{"compound": "tetragonal AlMoV2", "space_group": "P42/mmc", "method": "PBEsol+DMFT", "largest lasting moment of a d shell in the paramagnet [μB]": 0.348, "largest instantaneous moment of a d shell [μB]": 1.907, "mass enhancement of the quasiparticles": 1.300}
{"compound": "B1 CTi", "system": "[111] axis strained uniaxially by -1%", "method": "PBEsol", "density of states within about 0.2 eV of the Fermi level [states/eV per atom]": 0.149, "energy relative to the unstrained cell [meV/atom]": 1.221, "uniaxial stress, positive in tension [GPa]": -4.083}
{"compound": "Sc3RhAl3Sn2", "space_group": "P-62m", "method": "PBEsol", "elastic constant C33 [GPa]": 173.6, "elastic constant C44 [GPa]": 80.75, "Poisson's ratio (Hill average)": 0.233, "longitudinal speed of sound in a polycrystal [km/s]": 5.739, "transverse speed of sound in a polycrystal [km/s]": 3.386, "elastic Debye temperature [K]": 418.2}
{"compound": "rhombohedral Cl6HgKNaPb", "space_group": "R3", "method": "vdW-DF2", "formation energy [eV/atom]": -1.49}
{"compound": "TaNb2Ru6Pt3", "space_group": "C2/m", "method": "r2SCAN+SOC", "formation energy [eV/atom]": -0.46}
{"compound": "gamma-CMo", "space_group": "P-6m2", "system": "(0001)-plane biaxial strain: -1%", "method": "HSE03", "remark": "without LO-TO splitting", "highest zone-center phonon frequency [cm-1]": 638}
{"compound": "beta-cristobalite O2Si", "space_group": "I-42d", "system": "(100)-plane biaxial strain: +1.5%", "lab value": "unstrained O2Si (P3121): volume = 12.58 Å³/atom (diffraction)", "method": "PET-MAD-S 1.6+D3(BJ) (machine-learned potential)", "volume [Å³/atom]": 15.0}
{"compound": "trigonal Ag2CuPt3", "space_group": "P-3m1", "system": "[11-20] axis strained uniaxially by +2%", "method": "r2SCAN", "volume [Å³/atom]": 15.3}
{"compound": "Cs2RuZnC6N6", "space_group": "Fm-3m", "method": "PBEsol", "lowest optical phonon at the zone centre (negative if imaginary) [cm⁻¹]": -43.96}
{"compound": "L12 GeMn3", "space_group": "Pm-3m", "lab value": "ordered moment = 0.87 μB (powder, for Mn, saturation magnetisation per Mn)", "method": "PBEsol", "density of states within about 0.2 eV of the Fermi level [states/eV per atom]": 1.126, "mean Fermi velocity [10⁵ m/s]": 1.857, "spin polarisation near the Fermi level [%]": 63.15, "largest spin moment on one atom [μB]": 1.688}
{"compound": "orthorhombic AlNi5", "space_group": "Cmmm", "system": "-4.5% [001] uniaxial strain, lateral dimensions fixed", "method": "EAM (force field)", "lowest optical phonon at the zone centre (negative if imaginary) [cm⁻¹]": 193.8}
{"compound": "tetragonal CuNiPdSi", "space_group": "I-4m2", "method": "MACE-MPA-0 (machine-learned potential)", "volume [Å³/atom]": 12.3}
{"compound": "CsTl2NbTe4", "space_group": "I-42m", "method": "mBEEF", "volume [Å³/atom]": 42.9}
{"compound": "monoclinic AsCs2P3Rb2Zn4", "space_group": "Cm", "method": "HSE06", "volume [Å³/atom]": 28.3}
{"compound": "LaCo2NiCu2", "space_group": "Cccm", "method": "HSE06", "spin polarisation near the Fermi level [%]": 15.31, "largest spin moment on one atom [μB]": 1.885}
{"compound": "tetragonal CrRh", "space_group": "P4/mmm", "method": "r2SCAN", "volume [Å³/atom]": 12.6}
{"compound": "rhombohedral S6Sn2Zr", "space_group": "R-3", "method": "rVV10", "volume [Å³/atom]": 23.8}
{"compound": "rhombohedral Cl2FrK", "space_group": "R-3m", "method": "PET-MAD-S 1.6+D3(BJ) (machine-learned potential)", "elastic constant C44 [GPa]": 10.91, "Poisson's ratio (Hill average)": 0.288, "longitudinal speed of sound in a polycrystal [km/s]": 2.602, "transverse speed of sound in a polycrystal [km/s]": 1.419, "elastic Debye temperature [K]": 141.0}
{"compound": "cubic Ge4PdPt3Ti4", "space_group": "P-43m", "method": "PET-OMat-S (machine-learned potential)", "volume [Å³/atom]": 17.8}
{"compound": "VNi2Ag", "space_group": "P4/mmm", "method": "vdW-DF2", "remark": "without LO-TO splitting", "highest zone-center phonon frequency [cm-1]": 253}
{"compound": "orthorhombic CPbSi4", "space_group": "Imm2", "method": "vdW-DF3-opt1", "volume [Å³/atom]": 19.4}
{"compound": "orthorhombic GaNb", "space_group": "Cmcm", "system": "(010)-plane biaxial strain: -0.5%", "method": "LDA", "mean Fermi velocity [10⁵ m/s]": 4.609, "energy relative to the unstrained cell [meV/atom]": 1.060, "mean in-plane stress, positive in tension [GPa]": -1.792}
{"compound": "orthorhombic Cu3Rh", "space_group": "Pmm2", "method": "revTPSS", "remark": "doubtful", "mean Fermi velocity [10⁵ m/s]": 3.611}
{"compound": "monoclinic Br3Cl2In2Tl3", "space_group": "Cm", "system": "(001)-plane biaxial strain: -2.4%", "method": "PBEsol", "energy relative to the unstrained cell [meV/atom]": 2.747, "mean in-plane stress, positive in tension [GPa]": -0.546}